Calculated properties

GGA-PBE gives In₂GaSb₂As (Cm) a cell volume per atom of 31.9 Å³/atom.
GGA-PBEsol predicts that SnHfS3 (Pnma) has a cell volume per atom of 22.9 Å³/atom. Experiment gives it a volume of 23.42 Å³/atom (diffraction).
GGA-PBEsol predicts that AgInSSe (R3m) has a cell volume per atom of 20.4 Å³/atom.
PET-OMat-S (machine-learned potential) gives Hf₂NbMo₃N₆ (P-62m) a cell volume per atom of 10.8 Å³/atom.
GGA-PBEsol predicts that Mg₂TiSnO₆ (R3) has a cell volume per atom of 10.8 Å³/atom.
CHGNet 0.3.0 (machine-learned potential) gives CrVO4-type InPO₄ (Cmcm) a cell volume per atom of 12.7 Å³/atom. In the lab, it shows a volume of 11.75 Å³/atom (diffraction).
LDA gives Ba₂TiNbS₆ (P-3m1) a cell volume per atom of 21.7 Å³/atom.
GGA-PBE gives monoclinic HfO₂ (P2₁/c) a cell volume per atom of 11.7 Å³/atom. As measured, HfO2 (P21/c) has a volume of 11.53 Å³/atom (diffraction).
WC gives cubic BP a cell volume per atom of 11.6 Å³/atom. Experiment gives BP (F-43m) a volume of 11.68 Å³/atom (diffraction).
r²SCAN predicts that Sn3PbSeS3 (P4/mmm) has a cell volume per atom of 25.8 Å³/atom.
PET-MAD-S 1.6+D3(BJ) (machine-learned potential) gives As₂S₃ (P-1) a cell volume per atom of 24.7 Å³/atom. When it is measured, the volume is 24.42 Å³/atom (diffraction).
GGA-PBEsol gives InGaAl₃Sb₅ (Cm) a cell volume per atom of 30.2 Å³/atom.